Calculated properties

According to HSE06, the Al_Si defect in gittinsite (CaZrSi2O7) (site fraction 1/6) (remark: doubtful: it includes the strain energy of another functional's geometry) has a substitution energy of 2.8 eV. At the mBEEF level, the Sb_Te defect in Hg3Se2Te in Pmm2 (site fraction 1/4) shows a substitution energy of 0.9 eV. According to PBEsol, the Ge_C defect (next to 3 Hf and 3 V) in hafnium vanadium carbide Hf2VC3 in P-3m1 (site fraction 1/12) has a density of states within about 0.4 eV of the Fermi level of 0.350 states/eV per atom. According to MS-B86bl, Sb substituting for V in C15 TaV2 in Fd-3m (1 in 16) has a density of states within about 0.4 eV of the Fermi level of 0.932 states/eV per atom. At the vdW-DF level, Sr3SiO in Imma shows a hole mass (harmonic mean over directions) of 0.117 m_e. According to HSE06, a (110) slab of Fe-Co compound FeCo5 in P4/mmm (film thickness 10.4 Å) (remark: doubtful: the run may have ended in a false, metastable or unconverged electronic or spin state) has a density of states within about 0.2 eV of the Fermi level of 0.273 states/eV per atom and a spin polarisation near the Fermi level of -31.67 %. At the r²SCAN level, a (11-20) slab of Ga4AlAs4Sb in R3m (film thickness 8.1 Å) shows an ionization energy of 5.2 eV. According to HISS, a (110) slab of palladium tin phosphide Pd7SnP2 in Fmmm (film thickness 4.0 Å) (remark: doubtful) has a density of states within about 0.2 eV of the Fermi level of 0.370 states/eV per atom. According to PBEsol, La6Ni4N6Sb3P in Amm2 has a formation energy of -1.0 eV per atom. According to r2SCAN+SOC, a (100) slab of palladium copper phosphide Pd7CuP2 in I4/mmm (film thickness 3.9 Å) (remark: doubtful: it includes the strain energy of another functional's geometry) has a surface energy of 1.3 J/m². At the r²SCAN level, the W-Rh-Ni compound WRhNi4 in F-43m shows a lattice constant a of 6.534 Å, a density of 12.42 g/cm³, a mean distance to the nearest neighbour of 2.443 Å and a mean distance from Rh to its 16 nearest neighbours of 2.739 Å. According to PBEsol, SrTa2V2O11 in Cm has a calculated widest gap near the Fermi level of 2.736 eV and a calculated gap between filled and empty levels of 2.736 eV. According to PBEsol, the zirconium chromium nitride Zr3Cr2N5 in C2/m (remark: without LO-TO splitting) has a highest zone-center phonon of 625 cm⁻¹. Measurements on bulk PbS (Fm-3m) find a band gap of 0.41 eV (powder, diffuse reflectance). At the HSE06 level, the (010) surface of PbS in P21/m (8.0 Å film) shows a calculated band gap of 1.8 eV. In experiments on bulk RhGe4 (hexagonal, P3121), the band gap is 0 eV (a metal, no gap). At the HSE06 level, a (10-10) slab of rhodium germanide RhGe4 in P3_121 (film thickness 14.3 Å) shows a calculated band gap of 0.0 eV. According to r²SCAN, the Vac_Y (q = 0) defect in yttrium scandium aluminum nitride YSc4AlN6 in P3m1 (supercell size: 48 atoms) (remark: doubtful: the moment doesn't fit the electron count, so bands are partly filled on this k-mesh) has a net spin moment of the cell of 1.864 μB and a largest spin moment on one atom of 0.231 μB. At the LDA level, the (100) surface of BiBO3 in P21/c (12.4 Å film) shows a calculated band gap of 3.5 eV. According to PBEsol+D3(BJ), a nanosheet of AlPSiS in P3m1 (1L) (remark: doubtful) has an ionization energy of 6.0 eV. At the PBEsol level, a (100) slab of PbFCl-type HoSF (film thickness 3.7 Å) shows a surface energy of 0.5 J/m². According to r²SCAN, the Ti-Cu-Ni-Al compound Ti4CuNiAl6 in P-3m1 (remark: doubtful) has an energy of mixing from Ti2NiAl3 and Ti2CuAl3 in the P63/mmc structure of -0.784 meV/atom. According to GAM, the Ra_Cs defect (site 2 of 2) in cesium iron fluoride CsFeF4 in P4/nmm (site fraction 1/4) (remark: not the ground state) has a net spin moment of the cell of 19 μB and a largest spin moment on one atom of 4.104 μB. At the PBEsol level, a (100) slab of magnesium lanthanum palladium silicide MgLaPdSi2 in I-4m2 (film thickness 10.4 Å) shows a surface energy of 1.5 J/m². At the r²SCAN level, the ytterbium aluminum silicide YbAl2Si2 in P-3m1 (remark: doubtful: the average over energy may be far from the value at the Fermi level itself, and can even change the other way) shows a density of states within about 0.4 eV of the Fermi level of 2.594 states/eV per atom. At the SCAN+rVV10 level, the (100) surface of SrMnSb2 in P4/nmm (4.4 Å film) (remark: not the ground state; doubtful) shows a work function of 4.0 eV. At the r2SCAN-L level, a nanosheet of titanium sulfide TiS2 in C2/m (number of layers: 4) shows an ionization energy of 5.9 eV. At the PBEsol level, the (001) surface of Fe5Al6 in Immm (5.9 Å film) shows a surface energy of 2.1 J/m². According to MS1, a (110) slab of potassium palladium fluoride K2PdF4 in C2/m (film thickness 5.0 Å) has an electron affinity of 1.8 eV. According to SevenNet-0 (machine-learned potential), HfTi3Ta4Cr4 in P2/m has a bulk modulus of 185 GPa. At the r²SCAN level, the (11-20) surface of Mo3Co2NiSi3 in P3m1 (7.6 Å film) shows a mean distance to the nearest neighbour of 2.294 Å, a distance between the film's outermost nuclei of 6.049 Å and a shortest distance between two atoms of 2.195 Å. At the PBEsol level, the Vac_O (q = 0) defect in zirconium titanium oxide Zr3TiO in Pm-3m (vs. pure elements, 35 atoms/cell) shows a formation energy of 6.3 eV. At the PBEsol level, a (001) film of Ca2CdO3 (about 10 Å thick ({110} on the underlying cubic axes), with Mg for the outermost Ca) shows an ionization energy of 4.6 eV. At the PBEsol+DMFT level, a (100) slab of YFe2GeP in I4mm (film thickness 5.8 Å) shows a largest lasting moment of a d shell in the paramagnet of 1.276 μB, a largest instantaneous moment of a d shell of 2.032 μB and a mass enhancement of the quasiparticles of 2.108.